{"formula": "ZrRuMnAl", "sg": "F-43m", "xc": "PBEsol", "lattice parameter a [Å]": 6.180, "crystal density [g/cm³]": 7.715, "average nearest-neighbor distance ⟨dNN⟩ [Å]": 2.676, "minimum first-shell distance around Al [Å]": 2.676, "maximum first-shell bond length around aluminum [Å]": 2.676}
{"formula": "1T-titanium ditelluride", "sg": "P-3m1", "case": "-1% uniaxial strain along [11-20]", "xc": "r2SCAN+D3(BJ)", "lattice parameter a [Å]": 3.773, "c lattice constant [Å]": 6.579, "crystal density [g/cm³]": 6.242, "average nearest-neighbor distance ⟨dNN⟩ [Å]": 2.756, "minimum first-shell distance around Te [Å]": 2.756, "maximum first-shell bond length around tellurium [Å]": 2.763, "experimental value": "unstrained TiTe2 (CdI2 type, P-3m1): a = 3.79, c = 6.45 Å, density = 6.26 g/cm³ (X-ray diffraction)"}
{"formula": "AlBAs2", "sg": "R3m", "xc": "r2SCAN", "lattice parameter a [Å]": 3.695, "c lattice constant [Å]": 36.96, "crystal density [g/cm³]": 4.277, "average nearest-neighbor distance ⟨dNN⟩ [Å]": 2.198}
{"formula": "Pb2TiBiSe6", "sg": "R-3", "case": "-2% biaxial strain in the (0001) plane", "xc": "r2SCAN", "lattice parameter a [Å]": 7.178, "c lattice constant [Å]": 18.88, "crystal density [g/cm³]": 6.771, "average nearest-neighbor distance ⟨dNN⟩ [Å]": 2.680, "minimum first-shell distance around Ti [Å]": 2.561, "maximum first-shell bond length around titanium [Å]": 2.561}
{"formula": "alpha-carbon monoxide", "sg": "P213", "case": "at 1.5 GPa", "xc": "HSE06+D3", "lattice parameter a [Å]": 5.216, "crystal density [g/cm³]": 1.311, "average nearest-neighbor distance ⟨dNN⟩ [Å]": 1.130, "minimum first-shell distance around C [Å]": 1.130, "maximum first-shell bond length around carbon [Å]": 1.130, "relative change in volume ΔV/V0 [%]": -19.56, "experimental value": "CO (α, P213) at ambient pressure: a = 5.63 Å (solid, below 61.5 K), density = 1.028 g/cm³ (21 K)"}
{"formula": "V5Cr3", "sg": "P4/mmm", "case": "+1% uniaxial strain along [110]", "xc": "r2SCAN", "lattice parameter a [Å]": 2.911, "c lattice constant [Å]": 11.73, "crystal density [g/cm³]": 6.861, "average nearest-neighbor distance ⟨dNN⟩ [Å]": 2.475, "minimum first-shell distance around V [Å]": 2.463, "maximum first-shell bond length around vanadium [Å]": 3.018}
{"formula": "cubic Laves phase YCo2", "sg": "Fd-3m", "xc": "PBEsol", "lattice parameter a [Å]": 7.042, "crystal density [g/cm³]": 7.864, "average nearest-neighbor distance ⟨dNN⟩ [Å]": 2.633, "minimum first-shell distance around Co [Å]": 2.490, "maximum first-shell bond length around cobalt [Å]": 2.490, "experimental value": "a = 7.216 Å (Laves phase, X-ray powder diffraction)"}
{"formula": "C10H16N2O2", "sg": "P-1", "case": "at 1 GPa", "xc": "r2SCAN+D3(BJ)", "lattice parameter a [Å]": 5.316, "b lattice parameter [Å]": 6.656, "c lattice constant [Å]": 6.917, "crystal density [g/cm³]": 1.453, "average nearest-neighbor distance ⟨dNN⟩ [Å]": 1.088, "minimum first-shell distance around C [Å]": 1.081, "experimental value": "C10H16N2O2 (P-1): a = 5.706, b = 6.76, c = 7.077 Å (single crystal, 150 K, single-crystal X-ray diffraction, on the paper's own axes)"}